Calculated properties

TiGeO4 in C2/m by SCAN (remark: doubtful: it includes the strain energy of another functional's geometry) -> formation energy from the elements -2.57 eV/atom
Zn4TeSSe2 in P1 by SCAN (remark: doubtful: it includes the strain energy of another functional's geometry) -> formation energy from the elements -0.71 eV/atom
CuAgAsO3 in Pc by r²SCAN (remark: doubtful) -> directionally averaged hole effective mass (harmonic mean) 2.118 mₑ
Sn3Si2GeN8 in Cm by r2SCAN+D3(BJ) -> static ε_r 20.0
VSi in P213 by PET-OMat-S (machine-learned potential) -> cell volume per atom 13.4 Å3/atom
ScTe2 in Immm, +1.5% uniaxial strain along [010] by LDA -> DOS within ~0.2 eV of E_F 0.355 states/eV per atom
Sc5In4Ga in P4/mmm by optB88-vdW -> calculated band gap 0.00 eV
Tl2TiFCl4 in P4/mmm by BEEF-vdW -> highest spin magnetic moment among all atomic sites 0.870 μ_B
MgCd2ZnSe4 in P-42m by r²SCAN (remark: without LO-TO splitting) -> top zone-centre optical mode 285 cm-1
Cr2MoS2Se4 in P3m1 by r2SCAN+rVV10 -> absorption edge at α = 10 μm⁻¹ 1.353 eV, reflectance at 589 nm 39.54 %, n at 589 nm 4.002, imaginary refractive index (589 nm) 1.207, n at 193 nm 1.415, imaginary refractive index (193 nm) 1.779
Ti2CuAl2 in R3m, uniaxial strain ε = +2% along [0001] by EAM (force field) -> cell volume per atom 16.6 Å3/atom
Cu2CaSiS3Se in Cm by MACE-MPA-0 (machine-learned potential) -> Hill shear modulus 20.13 GPa, Young's modulus E in the Hill approximation 54.29 GPa, Voigt-Reuss-Hill Poisson ratio ν_VRH 0.348, polycrystalline longitudinal sound velocity 4.829 km/s, polycrystalline shear wave velocity 2.330 km/s, Debye characteristic temperature from elastic data 283.9 K
CuMn2Al3 in P4/mmm by SevenNet-0 (machine-learned potential) (remark: without LO-TO splitting) -> top zone-centre optical mode 342 cm-1
PbCdSn2TeSe3 in Pmmm by mBEEF (remark: doubtful) -> DOS within ~0.4 eV of E_F 0.113 states/eV per atom
Sr4PdAu3 in Pmm2, uniaxial strain ε = +0.75% along [001] by r²SCAN -> cell volume per atom 29.1 Å3/atom
WAu4 in I4/m by r2SCAN+rVV10 -> cell volume per atom 16.8 Å3/atom
Sr2PtAuIn12 in I4/mmm by r²SCAN -> DOS within ~0.4 eV of E_F 0.300 states/eV per atom
PbCd2SnSe4 in Fmmm by r²SCAN -> cell volume per atom 25.7 Å3/atom
Mo2O2ICl7 in P1, under an applied pressure of 2 GPa by r2SCAN+rVV10 -> conduction-band effective mass 1.33 mₑ
VCrGaC in P63mc by PBEsol+DMFT -> maximum long-time d-shell magnetic moment in the paramagnetic phase 0.287 μ_B, instantaneous d-shell moment (maximum over sites) 1.937 μ_B, effective mass enhancement 1.256
N in Immm, at 1.5 GPa by r2SCAN+D3(BJ) -> conduction-band effective mass 1.60 mₑ
SnS2 in Fd-3m by rSCAN -> calculated band gap 1.53 eV; vs experiment: SnS2 (CdI2 type, P-3m1): band gap = 2.21 eV (indirect, optical absorption)
Ca2Co3Cd in R-3m, UUD spin structure by HSE -> total magnetic moment per atom 0.14 μB/atom
Cs2YScSe4 in P-3m1, (11-20) in-plane biaxial strain of +3.6%, no out-of-plane cell relaxation by DD-r2SCANH -> calculated minimum direct band gap 3.403 eV
CsZn4Bi2As in P4/mmm by PET-OMat-S (machine-learned potential) -> softest optical mode frequency at q = 0 (negative if unstable) 31.32 cm-1
MgHgCdS3 in P3m1 by PBE0@PBE -> calculated band gap 2.38 eV
tetrataenite (FeNi) by GGA-PBEsol -> DOS within ~0.2 eV of E_F 0.636 states/eV per atom, average v_F 4.493 10⁵ m/s, spin polarisation of the electronic states near the Fermi level -29.49 %, highest spin magnetic moment among all atomic sites 2.521 μ_B; vs experiment: FeNi (alloy, Fm-3m): ordered moment = 2.6 μB (for Fe, neutron diffuse scattering)
TiNiSi3 in Cmmm by AM05 (remark: doubtful: it includes the strain energy of another functional's geometry) -> formation energy from the elements -0.52 eV/atom
hexagonal Sb2Te in P-3m1, +1.5% shear strain between [11-20] and [1-100] by vdW-DF-cx -> DOS within ~0.2 eV of E_F 0.069 states/eV per atom
Sb2Sc2Se3Te3 in R3m, -1.5% (0001) biaxial strain by rev-vdW-DF2 -> cell volume per atom 27.3 Å3/atom
TiMoCN in R3m by PET-MAD-S 1.6 (machine-learned potential) -> formation energy from the elements -0.89 eV/atom
Sn2TiSe5Te in P3m1 by r2SCAN+rVV10 -> DOS within ~0.2 eV of E_F 0.210 states/eV per atom